DFT results

compound & space group & system & method & result & experiment \\
\hline
C1 Si1 & P6$_{3}$mc & - & PET-OMat-S (machine-learned potential) & atomic volume 10.5 Å³/atom & C1 Si1 (R3m): volume 10.36 Å³/atom (diffraction) \\
Cd1 S2 Zn1 & P3m1 & at 6 GPa & PBE+D3+SOC & electron effective mass 0.17 mₑ & - \\
Ge1 Hf1 Rh1 & P$\bar{6}$2m & -1.5% biaxial strain in the (10-10) plane & r2SCAN meta-GGA & atomic volume 16.0 Å³/atom & - \\
N3 Nb1 Ta5 & Cm & -2% biaxial strain in the (001) plane & PET-MAD-S 1.6 (machine-learned potential) & total energy per atom referenced to zero strain 9.504 meV per atom; mean in-plane stress (negative in compression) -5.888 GPa & - \\
rock-salt ScN & - & +2.4% uniaxial strain along [110], other dimensions held & DFT (PBEsol) & average nearest-neighbour interatomic distance 2.232 Å; shortest N–neighbor distance in the first coordination shell 2.232 Å; maximum first-shell bond length around nitrogen 2.259 Å & - \\
Ag2 Cu1 O3 & C2/c & +4.5% uniaxial strain along [100], other dimensions held & DFT (PBEsol) & electronic density of states near the Fermi level (within about 0.4 eV) 0.522 states/eV per atom; total energy per atom referenced to zero strain 16.51 meV per atom; applied uniaxial stress (σ > 0 for tension) 9.088 GPa & - \\
PtNiSi2 & Pmn21 & -1.6% biaxial strain in the (100) plane & DFT (PBE) & a-axis lattice constant 3.587 Å; length of lattice vector b 5.316 Å; lattice constant c 5.742 Å; mass per unit volume 9.400 g/cm³; average nearest-neighbour interatomic distance 2.358 Å; shortest Ni–neighbor distance in the first coordination shell 2.366 Å & - \\
RbAg3BrICl2 & P4/mmm & - & PET-OMat-S (machine-learned potential) & C44 4.04 GPa & - \\